Crystal; Space group; System; measured; Method; Remark; Result
Bi3SbTe6; Cm; -; -; r2SCAN+rVV10; doubtful: it includes the strain energy of another functional's geometry; formation enthalpy -0.22 eV atom⁻¹
Ba2AlNbO6; P4/mmm; -; -; DFT (r2SCAN); doubtful; average electron effective mass 0.45 mₑ
Al4GaN5; I-4; -; -; SevenNet-l3i5 (machine-learned potential); -; incompressibility 193 GPa
Al3PAsSb; P3m1; -; -; DFT (LDA); -; average volume per atom 23.5 Å³ per atom
L12 Mn3Ge; -; biaxially strained by +2% in the (001) plane; unstrained Mn3Ge (D0_22, I4/mmm): saturation moment per atom = 0.23 μB (298 K, composition Mn3.4Ge); LAK; -; magnetic moment per atom 2.95 μB per atom
InTlNa2Br4; P2/m; -; -; MACE-MPA-0 (machine-learned potential); -; average volume per atom 33.2 Å³ per atom
Hf2Ti2CN3; P-3m1; on the lattice of Hf2Zr2CN3; -; DFT-PBEsol; -; electron-phonon resistivity at 300 K 43.2 μΩ·cm
SrHgO2; P63/mmc; -; SrHgO2 (P3221): volume = 20.14 Å³/atom (diffraction); vdW-DF2; -; average volume per atom 21.8 Å³ per atom
PtRuMoTa; Pmmm; -; -; hybrid DFT (HSE06); -; calculated Eg 0.00 eV
Hf4S5Te3; Pm; +1.6% [100] uniaxial strain; -; HSE06+D3(BJ); -; average volume per atom 24.5 Å³ per atom
SrLiNaSiO4; I-4; -; -; DFT (r2SCAN); -; calculated smallest valence-to-conduction band gap at the same k-point 5.772 eV
AlCoF6; R-3; -; -; DFT-PBEsol; -; "density of electronic states g(E) within roughly 0.2 eV on either side of the Fermi level 0.775 states/eV per atom; spin polarization near the Fermi level -100 %; modulus of rigidity (Hill average) 45.49 GPa; polycrystalline Young's modulus (Hill) 93.56 GPa; elastic tensor component C11 81.77 GPa; elastic tensor component C12 -26.79 GPa"